crystal & space group & case & theory & remark & highest phonon wavenumber at q = 0 (without LO–TO splitting) [cm^-1] & measured \\
\hline
trigonal CoFeNi & P3m1 & - & MEAM (force field) & without LO-TO splitting & 279 & - \\
Se & P3121 & - & SCAN & doubtful: it relaxed to a cell whose proportions differ from the given one's by over 8%; without LO-TO splitting & 238 & highest zone-centre phonon = 237 cm⁻¹ (trigonal, A1 Raman) \\
Sr2FeH6 & Fm-3m & - & DFT-PBE & without LO-TO splitting & 1643 & - \\
tetragonal LaNaO$_6$Zr$_2$ & I$\bar{4}$2m & - & MACE-MPA-0+D3(BJ) (machine-learned potential) & without LO-TO splitting & 774 & - \\
rhombohedral barium titanate & - & - & DFT (r2SCAN) & without LO-TO splitting & 541 & highest zone-centre phonon = 522 cm⁻¹ (single crystal, Raman scattering) \\
tetragonal AgAl$_2$Co & P4/mmm & uniaxially strained by +2% along [001] & DFT (r2SCAN) & without LO-TO splitting & 353 & - \\
SiP2O7 & P63/m & +3% biaxial strain in the (0001) plane & DFT (LDA) & without LO-TO splitting & 1279 & unstrained SiP2O7 (cubic, Pa-3): highest zone-centre phonon = 1234 cm⁻¹ (polycrystal, Ag mode, Raman spectroscopy) \\
cubic AlFe$_2$Mo & Fm$\bar{3}$m & - & DFT (LDA) & without LO-TO splitting & 361 & - \\
trigonal Ge$_3$Si & P3m1 & uniaxially strained by -1.5% along [0001] & rSCAN & without LO-TO splitting & 410 & - \\
monoclinic Ga$_2$N$_5$Y$_3$ & C2/m & - & PET-MAD-S 1.6 (machine-learned potential) & without LO-TO splitting & 655 & - \\
cubic CsLi$_2$Sb & Fm$\bar{3}$m & - & DFT-PBEsol & without LO-TO splitting & 208 & - \\
cubic Mo3TlN & Pm-3m, No. 221 & - & PET-OMat-S (machine-learned potential) & without LO-TO splitting & 503 & - \\
CaCu5-type Cu$_5$Sr & P6/mmm & -3% isotropic strain within the (0001) plane & DFT (r2SCAN) & without LO-TO splitting & 241 & - \\
CaCl2 & Fm-3m & - & AM05 & without LO-TO splitting & 188 & - \\
trigonal C$_2$Hf$_2$NTi & P3m1 & - & MACE-MPA-0 (machine-learned potential) & without LO-TO splitting & 609 & - \\
anti-CdI2-type dititanium oxide & - & -4.5% isotropic strain within the (0001) plane & PET-OMAD-S (machine-learned potential) & without LO-TO splitting & 546 & - \\
CoNi2Fe2 & R3m & - & PET-OMat-S (machine-learned potential) & without LO-TO splitting & 283 & - \\
tetragonal HfN$_2$Ti & P4/mmm & - & DFT-PBE & without LO-TO splitting & 545 & - \\
trigonal CdMgSe$_2$ & P3m1 & - & DFT (LDA) & doubtful; without LO-TO splitting & 273 & - \\
trigonal CSi$_3$ & P3m1 & uniaxially strained by +1% along [0001] & PET-OMAD-S (machine-learned potential) & without LO-TO splitting & 682 & - \\
rock-salt AgCl & Fm-3m & - & PBE+D3 & without LO-TO splitting & 104 & highest zone-centre phonon = 105 cm⁻¹ (290 K, far-infrared reflection) \\
PtPdSi & F-43m & - & SevenNet-l3i5 (machine-learned potential) & without LO-TO splitting & 277 & - \\
tetragonal AlAsLuMn$_2$ & I4mm & - & SevenNet-0 (machine-learned potential) & without LO-TO splitting & 359 & - \\
omega-titanium & - & - & EAM (force field) & without LO-TO splitting & 285 & - \\
trigonal AlCMoTi & P$\bar{3}$m1 & under an applied pressure of 6 GPa & PET-OMat-S (machine-learned potential) & without LO-TO splitting & 678 & - \\
trigonal magnesium orthosilicate (Mg$_2$SiO$_4$) & P$\bar{3}$m1 & - & r2SCAN+D3(BJ) & without LO-TO splitting & 992 & Mg2SiO4 (Fd-3m): highest zone-centre phonon = 834 cm⁻¹ (Raman) \\
orthorhombic AlAsIn$_4$N$_4$ & Imm2 & - & PET-OMat-S (machine-learned potential) & without LO-TO splitting & 549 & - \\
tetragonal C$_5$HfSi$_4$ & I$\bar{4}$ & - & DFT-PBEsol & without LO-TO splitting & 802 & - \\
delta-WN & P-6m2 & -1.6% uniaxial strain along [1-100] & DFT-PBE & without LO-TO splitting & 460 & - \\
CsCl-type CsI & Pm-3m & - & PET-MAD-S 1.6 (machine-learned potential) & without LO-TO splitting & 58 & highest zone-centre phonon = 63.71 cm⁻¹ (measured phonon dispersion) \\
trigonal CTiW & P3m1 & under an applied pressure of 10 GPa & DFT-PBEsol & without LO-TO splitting & 720 & - \\
MoSSe & P-6m2 & +0.8% biaxial strain in the (0001) plane & PBE+D3(BJ) & without LO-TO splitting & 451 & MoSSe (P3m1): highest zone-centre phonon = 442 cm⁻¹ (film, 1 layer, 10 K, Raman) \\